Computed values

MEAM (force field) run on Fe2Co [C2/m] finished: volume = 11.6 Å³/atom
DFT (PBEsol) run on TiPt5 [Cmmm] finished: volume = 14.9 Å³/atom
DFT (r2SCAN) run on CdZnSeTe [I212121] finished: volume = 28.6 Å³/atom
BEEF-vdW run on In5Cl2Br3 [C2/m] finished: volume = 38.0 Å³/atom
DFT (LDA) run on Fe4TiSi3 [P4/mmm] finished: volume = 10.4 Å³/atom
PET-OMAD-S (machine-learned potential) run on W2Mo4RuRh [Pmmm] finished: volume = 15.1 Å³/atom
optB88-vdW run on Pd5AgS [P4/mmm] finished: volume = 16.1 Å³/atom
PET-OMat-S (machine-learned potential) run on CsH2N [Cm] finished: volume = 20.3 Å³/atom
DFT (PBEsol) run on Cd5SeTe4 [R3m], -1% (0001) biaxial strain finished: volume = 32.5 Å³/atom
DFT (PBEsol) run on MgCd2S3 [P-3m1], +4.5% (0001) biaxial strain finished: volume = 19.9 Å³/atom
DFT (PBEsol) run on PdNiSi [P4_2/mmc] finished: volume = 13.7 Å³/atom
DFT (r2SCAN) run on LiAuO2 [Cmcm] finished: volume = 12.4 Å³/atom
DFT (PBEsol) run on P4Se3O4 [Amm2] finished: volume = 18.9 Å³/atom
TM run on ZnCd5Se2Te4 [P3m1] (remark: doubtful: the cell isn't fully relaxed) finished: volume = 31.2 Å³/atom
BLYP run on rock-salt CdO, +2.4% (001) biaxial strain finished: volume = 14.5 Å³/atom; vs observed: unstrained CdO (Fm-3m): volume = 12.95 Å³/atom (diffraction)
r2SCAN+rVV10 run on AlB3N4 [Pm], -1.5% uniaxial strain parallel to [001] finished: volume = 7.4 Å³/atom